{"formula": "Cd4HgSTe4", "sg": "R3m", "xc": "r2SCAN meta-GGA", "remark": "without LO-TO splitting", "ω_max(Γ) [cm-1]": 265}
{"formula": "Al6GaP3As4", "sg": "R3m", "xc": "HSE06 hybrid DFT", "computed VBM–CBM gap [eV]": 1.84}
{"formula": "Sc2CuLiSe4", "sg": "I-42m", "case": "+3.6% shear strain between [100] and [001]", "xc": "DFT (PBEsol)", "computed VBM–CBM gap [eV]": 1.54}
{"formula": "NbTa2Si", "sg": "Ama2", "xc": "r2SCAN+rVV10", "computed VBM–CBM gap [eV]": 0.00}
{"formula": "Au2S", "sg": "Pn-3m", "case": "+1.6% uniaxial strain along [111]", "xc": "DFT-LDA", "remark": "doubtful: the result may owe much to the strain of another method's geometry", "computed direct gap E_g,dir [eV]": 1.897}
{"formula": "PtPd2Cs2Se4", "sg": "Fmmm", "case": "+1.5% biaxial strain in the (010) plane, other dimensions held", "xc": "HSE06 hybrid DFT", "computed direct gap E_g,dir [eV]": 2.138}
{"formula": "LuSbO3", "sg": "R3m", "xc": "rVV10", "V/N [Å³ per atom]": 17.2}
{"formula": "AlRu5", "sg": "P-62m", "xc": "r2SCAN+SOC", "V/N [Å³ per atom]": 13.6}
{"formula": "SrBaH3I", "sg": "C2/m", "case": "on the lattice of BaSrH3Br", "xc": "r2SCAN meta-GGA", "static ε_r": 10.1}
{"formula": "defect chalcopyrite Ga2CdS4", "xc": "r2SCAN meta-GGA", "V/N [Å³ per atom]": 22.9, "experiment": "volume 22.37 Å³/atom (diffraction)"}
{"formula": "NaMgPO4", "sg": "I-4", "case": "at 20 GPa", "xc": "r2SCAN meta-GGA", "V/N [Å³ per atom]": 11.0, "experiment": "NaMgPO4 (P212121) at ambient pressure: volume 10.93 Å³/atom (293 K, diffraction)"}
{"formula": "CsNO3", "sg": "R3m", "xc": "rMS-RPBEl", "m_e* [mₑ]": 3.08}